Calculated properties

[TPSS] HfSi₅N₈ (I4̄, tetragonal), neutral missing N atom (VN) (next to 2 Si), 28 atoms/cell: calculated widest gap near the Fermi level = 1.084 eV, calculated gap between filled and empty levels = 0.270 eV
[DFT (LDA)] ordered InP₀.₅Sb₀.₅ (P3m1, trigonal), neutral antisite Sb on the P sublattice (SbP), 36 atoms/cell: calculated widest gap near the Fermi level = 0.259 eV, calculated gap between filled and empty levels = 0.000 eV
[LAK] GeSi7 (P-4m2), neutral O interstitial, under -3% of biaxial strain in the (001) plane, 32-atom cell: calculated widest gap near the Fermi level = 0.981 eV, calculated gap between filled and empty levels = 0.981 eV
[PBE+D3(BJ)] Se (P3₁21, trigonal), neutral O interstitial (Oᵢ), 27 atoms/cell: calculated widest gap near the Fermi level = 0.439 eV, calculated gap between filled and empty levels = 0.439 eV; vs measured: undoped Se (grey (trigonal), P3121): band gap 1.8 eV
[rev-vdW-DF2] ordered Sc₀.₈In₀.₂N (I4/m, tetragonal): calculated widest gap near the Fermi level = 0.938 eV, calculated gap between filled and empty levels = 0.938 eV
[DFT-PBEsol] ordered Ge₀.₅Si₂.₅N₄ (I4̄, tetragonal): calculated widest gap near the Fermi level = 3.566 eV, calculated gap between filled and empty levels = 3.566 eV
[DFT-PBEsol] Hf₂ZrTiO₈ (P4̄2m, tetragonal), neutral O self-interstitial (Oᵢ), 24 atoms/cell: calculated widest gap near the Fermi level = 3.125 eV, calculated gap between filled and empty levels = 3.125 eV
[PBE0+D4] In2Ga2SSe3 (P3m1), P substituting for S, 1 in 4: calculated widest gap near the Fermi level = 0.829 eV, calculated gap between filled and empty levels = 0.000 eV
[HSE06@PBE] ordered Cs₀.₅Rb₀.₅O (Imm2, orthorhombic), neutral O self-interstitial (Oᵢ), 32 atoms/cell: calculated widest gap near the Fermi level = 3.588 eV, calculated gap between filled and empty levels = 3.588 eV
[PW91] ordered Mg₀.₇₅Zn₀.₂₅O (Pmm2, orthorhombic), Li-for-Mg substitution (LiMg) (site 3 of 3), +0.75% biaxial strain in the (010) plane ({0001} of the parent hexagonal lattice), 8.33% Li doping: calculated widest gap near the Fermi level = 2.296 eV, calculated gap between filled and empty levels = 0.000 eV
[DFT-PBEsol] zincblende CuCl, Br-for-Cl substitution (BrCl), site fraction 1/16: calculated widest gap near the Fermi level = 0.858 eV, calculated gap between filled and empty levels = 0.858 eV; vs measured: undoped CuCl (F-43m): band gap 3.4 eV (0 K)
[rSCAN] zincblende GaN, Si-for-Ga substitution (SiGa), site fraction 1/16: calculated widest gap near the Fermi level = 2.384 eV, calculated gap between filled and empty levels = 0.000 eV; vs measured: undoped GaN (zinc-blende, F-43m): band gap 3.27 eV (approximate value)
[DFT (r2SCAN)] HfO₂ (P4₂/nmc, tetragonal), neutral missing Hf atom (VHf), 24 atoms/cell: calculated widest gap near the Fermi level = 3.029 eV, calculated gap between filled and empty levels = 1.005 eV; vs measured: HfO2 (phase not stated): band gap 6.0 eV (gate oxide)
[DFT (r2SCAN)] mullite-type Bi₂Al₄O₉, Cd-for-Bi substitution (CdBi), site fraction 1/4: calculated widest gap near the Fermi level = 3.083 eV, calculated gap between filled and empty levels = 0.000 eV
[DFT (LDA)] Ba₃GeO₅ (I4/mcm, tetragonal), neutral missing Ba atom (VBa) (8-fold site), 36 atoms/cell: calculated widest gap near the Fermi level = 3.689 eV, calculated gap between filled and empty levels = 0.000 eV
[optB88-vdW] MoSSe (Pnma, orthorhombic), neutral antisite Se on the S sublattice (SeS), 24 atoms/cell: calculated widest gap near the Fermi level = 0.886 eV, calculated gap between filled and empty levels = 0.886 eV; vs measured: MoSSe (Janus 1H monolayer, P3m1): optical gap 1.75 eV (monolayer, 77 K, photoluminescence)
[DFT-PBE] ordered PbS₀.₅Te₀.₅ (R3̄m, rhombohedral): calculated widest gap near the Fermi level = 0.469 eV, calculated gap between filled and empty levels = 0.469 eV
[DFT (r2SCAN)] Ti3Si3N8 (P-6): calculated widest gap near the Fermi level = 2.299 eV, calculated gap between filled and empty levels = 2.299 eV
[DFT (r2SCAN)] PbMgSeTe (R3m, rhombohedral), Al-for-Pb substitution (AlPb), site fraction 1/7: calculated widest gap near the Fermi level = 0.728 eV, calculated gap between filled and empty levels = 0.000 eV
[DFT-PBE] ordered Ga₀.₅Al₀.₅N (P3m1, trigonal), neutral antisite Al on the Ga sublattice (AlGa) (site 1 of 2), 32 atoms/cell: calculated widest gap near the Fermi level = 2.730 eV, calculated gap between filled and empty levels = 2.730 eV
[SCAN] AlSb (P3m1, trigonal), neutral missing Sb atom (VSb), +1% biaxial strain in the (0001) plane, 36-atom supercell (remark: doubtful): calculated widest gap near the Fermi level = 0.406 eV; vs measured: undoped AlSb (F-43m): band gap 1.68 eV (27 K)
[DFT (LDA)] GeBiSbTe4 (R3m): calculated widest gap near the Fermi level = 0.276 eV, calculated gap between filled and empty levels = 0.276 eV; vs measured: GeBiSbTe4 (trigonal, R-3m): band gap 0.2 eV
[hybrid DFT (HSE06)] ordered Hf₀.₂₅Ti₀.₇₅O₂ (P2, monoclinic): calculated widest gap near the Fermi level = 4.392 eV, calculated gap between filled and empty levels = 4.392 eV
[HSEsol] InGaAlN₃ (P3m1, trigonal), Pb-for-Ga substitution (PbGa), site fraction 1/4: calculated widest gap near the Fermi level = 0.733 eV, calculated gap between filled and empty levels = 0.000 eV